Computed values

With MACE-MPA-0 (machine-learned potential), we obtain for HfZr2Ti3N6 (Cm) a bulk modulus of 254 GPa.
Calculations on SnBaO2S (P4/mmm) with MACE-MPA-0 (machine-learned potential) yield a bulk modulus of 72 GPa.
With DFT (PBEsol), we obtain for CuAu-ordered Ga2PAs (P-4m2) a bulk modulus of 77 GPa.
With PET-OMAD-S (machine-learned potential), we obtain for YScN2 (C2/m) a bulk modulus of 173 GPa.
Calculations on diamond cubic Si (Fd-3m) with r2SCAN meta-GGA yield a bulk modulus of 97 GPa. In the lab, Si (Fd-3m) shows a bulk modulus of 97.88 GPa (diamond).
With DFT (PBE), we obtain for In2AlSbAs2 (I-4m2) a bulk modulus of 49 GPa.
Calculations on TiZrSi2 (Pmm2) with DFT-LDA yield a bulk modulus of 134 GPa.
Calculations on AlMn3 (Fm-3m) with DFT (PBE) (remark: not the ground state) yield a bulk modulus of 175 GPa.
Calculations on Ni (Fm-3m) with DFT (PBE) yield a bulk modulus of 196 GPa. When it is measured, the bulk modulus is 186 GPa (fcc).
Calculations on Al6InP2Sb5 (R3m) with MACE-MPA-0 (machine-learned potential) yield a bulk modulus of 58 GPa.
Calculations on LuYO3 (P3m1) with MACE-MPA-0 (machine-learned potential) yield a bulk modulus of 155 GPa.
Calculations on Zr4CN (P2/c) with SevenNet-0 (machine-learned potential) yield a bulk modulus of 156 GPa.
Calculations on ZnCdSi2O6 (R3) with DFT (PBEsol) yield a bulk modulus of 141 GPa.
With PET-OMAD-S (machine-learned potential), we obtain for WRuN2 (R-3m) a bulk modulus of 340 GPa.
With DFT (PBEsol), we obtain for fcc Mg a bulk modulus of 37 GPa. In the lab, Mg (P63/mmc) shows a bulk modulus of 35.5 GPa.
Calculations on Zn2GeSiN4 (Pc) with PET-OMat-S (machine-learned potential) yield a bulk modulus of 174 GPa.
Calculations on Bi2Sr4O (I4/mmm) with MACE-MPA-0 (machine-learned potential) yield a bulk modulus of 40 GPa.
With MACE-MPA-0 (machine-learned potential), we obtain for NbGaO4 (Cmmm) a bulk modulus of 174 GPa.
Calculations on HgCu2Cl4 (I-42m) with r2SCAN meta-GGA yield a bulk modulus of 20 GPa.
Calculations on Li2PtCd (F-43m) with DFT (PBE) yield a bulk modulus of 66 GPa.
Calculations on Al2TeSe (R3m) with DFT-LDA yield a bulk modulus of 29 GPa.
With DFT (PBEsol), we obtain for RbCs5I6 (P-3m1) a bulk modulus of 10 GPa.
With SevenNet-l3i5 (machine-learned potential), we obtain for La2MgSiO6 (P4/mmm) a bulk modulus of 178 GPa.
With optB88-vdW, we obtain for ScInGaN3 (Imm2) a bulk modulus of 135 GPa.
With AM05, we obtain for B1 HfN a bulk modulus of 294 GPa. Measurements on it find a bulk modulus of 260 GPa.
Calculations on Li2NbOsS6 (R-3) with MACE-MPA-0 (machine-learned potential) yield a bulk modulus of 60 GPa.
With DFT (PBEsol), we obtain for Sn (P63/mmc) a bulk modulus of 42 GPa. When Sn (β, I41/amd) is measured, the bulk modulus is 58.2 GPa (293 K).
Calculations on Cs2Ge2Cl3Br3 (Cm) with PET-OMat-S (machine-learned potential) yield a bulk modulus of 8 GPa.
Calculations on h-ScN with PET-OMat-S+D3(BJ) (machine-learned potential) yield a bulk modulus of 165 GPa. As measured, ScN (Fm-3m) has a bulk modulus of 221 GPa (powder, synchrotron XRD in a diamond anvil cell to 53.9 GPa).
With PBE+D3(BJ), we obtain for Sb4S3Te3 (P2/m) a bulk modulus of 37 GPa.
With r2SCAN meta-GGA, we obtain for Ga3AlP4 (P-4m2) a bulk modulus of 89 GPa.
With PET-OMat-S (machine-learned potential), we obtain for Rh6WTa (P4/mmm) a bulk modulus of 261 GPa.